Calculated properties

- rock-salt CdS (Fm-3m): HSE06 computed minimum direct band gap 2.77 eV; vs experimental value: CdS (P63mc): band gap 2.42 eV
- SbBrCl3 (P1): optB86b-vdW computed minimum direct band gap 1.16 eV
- Sb2SiS5 (P-1): r2SCAN+rVV10 computed minimum direct band gap 2.25 eV
- SrLaAlTiO6 (F-43m): HSE06 computed minimum direct band gap 4.53 eV, computed band gap with SOC 4.51 eV, crystal density 5.86 g/cc, energy relative to competing phases 14 meV per atom